crystal; space group; system; measured; functional; remark; result
rhombohedral FeBi2LaO6; R3, #146; -; -; GGA-PBEsol; doubtful; electron band mass 3.69 m_e
α-AuO2F6; -; -; volume 13.06 Å³/atom (diffraction); r2SCAN+D3(BJ); -; volume per atom 12.5 Å³ per atom
wurtzite CdTe; P63mc, #186; +1.5% uniaxial strain along [1-100], other dimensions held; -; PET-OMat-S+D3(BJ) (machine-learned potential); -; "elastic strain energy 1.394 meV atom⁻¹; longitudinal stress in uniaxial tension (+) or compression (−) 0.850 GPa"
trigonal NiPt2Co; P3m1, #156; +3% biaxial strain in the (0001) plane; -; PET-OMat-S (machine-learned potential); -; "elastic strain energy 26.07 meV atom⁻¹; direction-averaged in-plane stress σip (positive for tension) 9.447 GPa"
ordered W0.25Mo0.75S0.25Se1.75; -; 2D sheet, -2% biaxial strain in its plane; -; r²SCAN; doubtful; electron affinity (EA) 3.85 eV
cubic Ta; Fm-3m, #225; -; -; GGA-PBE; -; "electronic density of states near the Fermi level (within about 0.2 eV) 1.229 states/eV per atom; mean Fermi velocity ⟨vF⟩ 5.521 10⁵ m/s"
rhombohedral K3CO3F; R-3c, #167; -2% biaxial strain in the (10-10) plane; -; HSE06@PBE; -; theoretical lowest direct band-gap energy E_dir 5.788 eV
PdNi2; P-3m1; -; -; GGA-PBEsol; without LO-TO splitting; ω_max(Γ) 274 cm⁻¹